Calculated properties

According to PBE, a chalcopyrite CdGeAs2(1 1 0) slab (4.2 Å film) has an ionization potential of 5.2 eV.

At the r2SCAN level, Hf4CN2 [I-4m2] shows a lattice constant a of 4.547 Å and a lattice constant c of 9.178 Å.

According to rev-vdW-DF2, a sheet of Sb2Se3 [Pnma] (3 layers) has an ionization potential of 5.3 eV. In experiments on Sb2Se3 (orthorhombic, Pbnm setting, Pnma), the ionisation energy is 5.13 eV ((100) face, XPS valence band edge and secondary electron cut-off).

At the PBE level, a neutral vacancy on the sodium sublattice (V_Na) in CsNaH2O2 [Pm] (48-atom cell) shows a mean outward NN displacement Δr around the defect of 1.233 Å and a max. displacement of host atoms of 1.926 Å.

According to PBE, Cd8S4TeSe3 [P3m1] has a V/N of 29 Å³/atom.

At the PBE level, a zinc atom occupying an aluminum lattice site (Zn_Al) in AlBNSb [R3m] (25% Zn) (remark: doubtful) shows a DOS near EF (about ±0.4 eV) of 0.107 states/eV per atom.

According to r2SCAN, a phosphorus atom occupying a tellurium lattice site (P_Te) (next to 3 W) in niobium tungsten telluride NbWTe4 [P-6m2] (1 in 16) (remark: doubtful: the average over energy may be far from the value at the Fermi level itself, and can even change the other way) has a DOS near EF (about ±0.4 eV) of 0.494 states/eV per atom.

At the r2SCAN level, a 4H-SiC(10-10) slab (8.0 Å film, hydrogen-capped) shows a theoretical smallest direct gap of 3.156 eV. In the lab, bulk SiC (cubic, F-43m) shows a smallest direct gap of 6.0 eV (300 K).

According to LDA, a (0001) slab of potassium phosphide K3P [P63/mmc] (4.9 Å film) has a surface formation energy of 0.3 J/m2.

According to PW91+SOC, Ti2PBr [P-6m2] (remark: doubtful: the average over energy may be far from the value at the Fermi level itself, and can even change the other way) has a DOS near EF (about ±0.4 eV) of 0.537 states/eV per atom.

At the PBE+D3(BJ) level, LiNbO3-type ZnGeO3 [R3c] shows a theoretical largest eigenvalue gap in the neighborhood of the Fermi level of 1.662 eV and a theoretical energy of the lowest unoccupied state relative to the highest occupied state of 1.662 eV.

At the LDA level, a sheet of ordered W0.5Mo0.5Se2 [Pmma] (1 layer) shows an ionization potential of 5.6 eV.